crystal & symmetry & system & method & calculated band gap [eV] & measured \\
\hline
KMnPO4·H2O & Pmn21 & - & r2SCAN+U+rVV10 & 4.05 & - \\
N6 Ta2 W3 & P63/mcm & - & HSE & 0.00 & - \\
P64 Ta1 V15 & C2 & - & HSE & 0.58 & - \\
B1 Bi1 O3 & P21/c & start: r²SCAN & GW (G0W0 from r2SCAN) & 5.05 & - \\
Be1 Ga2 S4 & I-42m & - & GGA-PBEsol & 2.23 & - \\
ordered Ga1.5Al0.5O3 & R-3 & - & HSE & 5.31 & Ga1.5Al0.5O3 (alloy, monoclinic beta, C2/m): band gap = 5.15 eV (film, XPS energy loss onset) \\
Fe1 Si2 & Cmce & - & DD-r2SCANH & 1.21 & band gap = 0.85 eV (β, direct, approximate) \\
Cl5 Li1 Yb2 & C2/c & - & r2SCAN+rVV10 & 1.64 & - \\
As2 Ca4 Te1 & I-42d & - & r2SCAN+rVV10 & 1.90 & - \\
rutile MnO2 & - & - & r2SCAN+U & 0.72 & band gap = 0.26 eV (powder) \\
LiSr2ReN4 & P21/m & - & HSE & 2.86 & - \\
F6 Fe1 Zr1 & R-3 & - & HSE & 3.88 & - \\
CH2 & Pnma & - & HSE & 7.96 & - \\
N3 W1 Y1 & C2/c & - & DD-RSH-CAM with spin-orbit coupling & 3.71 & - \\
calcite-type TiBO3 & - & - & r2SCAN+rVV10 & 0.38 & - \\
Br6 Cs1 V2 & P-31m & - & HSE & 1.14 & - \\